Zr4BN3 in Pm-3m, (100) surface by RPBE -> energy of oxygen adsorption with the revised Perdew–Burke–Ernzerhof (RPBE) functional -1.29 eV
(211)-oriented Ti₇ZrBa₈O₂₄ surface in I4mm by r²SCAN+rVV10 -> specific surface energy 1.46 J/m²
Ag₁₆Hg₈Ge₇RuO₃₂ in P1 by r2SCAN meta-GGA (remark: the magnetic order is undecided) -> net magnetization 0.02 μB per atom
Cs8MnAu8I15Br8 in P1 by HSEsol -> site magnetic moment (max.) 4.41 Bohr magnetons, saturation magnetisation μ_0M_s 0.03 T
(100)-oriented rocksalt BaO surface in Fm3̄m by the study of adsorption in HSE06 (starting from r²SCAN's structures) -> fluorine adsorption energy calculated with the HSE06 hybrid functional 0.62 eV
EuMoO4 in I41/a, (001) surface by r²SCAN+U+rVV10 -> specific surface energy 0.75 J/m²
Zn₃CdSe₄ in P4̄3m by HSE06 hybrid DFT -> calculated E_g^dir 2.15 eV, calculated band-gap energy (incl. SOC) 2.01 eV [lab value: Zn3CdSe4 (alloy, F-43m): band gap = 2.46 eV (film, 15 K, photoluminescence)]
(001)-oriented AlZr₂Ge surface in Amm2, slab: large by r2SCAN meta-GGA -> energy of hydrogen adsorption with the regularized-restored SCAN (r²SCAN) functional -0.61 eV
TlLi₃Cl₆ in R3 by r2SCAN meta-GGA -> volume per atom 21.2 Å³/atom
Zr2FeGe2 in C2/m by r2SCAN meta-GGA -> formation enthalpy -0.68 eV per atom
SnIn₂S in I4̄2d by HSEsol -> net magnetization 0.00 μB per atom
Rh₂Mn₄As₃ in Amm2 by r2SCAN meta-GGA -> site magnetic moment (max.) 4.01 Bohr magnetons, saturation magnetisation μ_0M_s 0.73 T, magnitude of the spin polarisation of the Fermi-level density of states 24 %, E(lowest non-FM order) − E(FM) -88 meV per magnetic atom
Al₂Zn₃Te₆ in R3 by HSE06 hybrid DFT -> calculated bandgap 2.46 eV
W₂NdKO₈ in C2/m by HSE06 hybrid DFT (remark: 4f levels left out) -> calculated E_g^dir 5.18 eV, calculated band-gap energy (incl. SOC) 5.10 eV
FeMn₄Sr₇Sb₄O₂₄ in P1 by HSE06 hybrid DFT (remark: the magnetic order is undecided) -> site magnetic moment (max.) 3.41 Bohr magnetons, saturation magnetisation μ_0M_s 0.28 T, E(lowest non-FM order) − E(FM) 0.0 meV per magnetic atom
ZnBa₂P₂ in Ibam by r2SCAN meta-GGA -> formation enthalpy -1.11 eV per atom
Dy2AuZn16 in R3m, (10-11) surface by r2SCAN meta-GGA -> specific surface energy 1.25 J/m²
LiNaS in P4/nmm, treated as non-magnetic by r2SCAN meta-GGA -> formation enthalpy -1.40 eV per atom
(211)-oriented BiInNb₆ surface in Pm3̄ by r2SCAN meta-GGA (remark: on (211), next to Nb) -> activation barrier E_a for H₂O(ads) dissociation calculated with the r2SCAN functional 0.36 eV, DFT-r2SCAN energy of side-by-side H₂O dissociation products -2.57 eV, E_TS(H₂O dissociation, r²SCAN) -0.598 eV
Ru₂YSi₂ in I4/mmm by r2SCAN meta-GGA -> bulk modulus B 160 GPa
Zn₄MgO₅ in P3m1, nitrogen dopant on an oxygen site (N_O) by r²SCAN, against HSE06's band edges -> position of the defect's donor level below E_CBM 1.91 eV, distance of the deepest charge transition level from the closer band edge 1.11 eV, E_A − E_V of the dopant 1.62 eV
(100)-oriented B19 PtV surface by r2SCAN meta-GGA -> specific surface energy 2.27 J/m²
ilmenite-type MgGeO3 in R-3 by r2SCAN meta-GGA -> density 4.96 g cm⁻³, energy above the lowest-energy combination of other phases 9 meV per atom, cohesive energy E_c 5.16 eV per atom [lab value: density = 4.97 g/cm³ (ilmenite)]
(001)-oriented Re₂ScO₆ surface in P2₁/c by r²SCAN+rVV10 -> specific surface energy 2.04 J/m²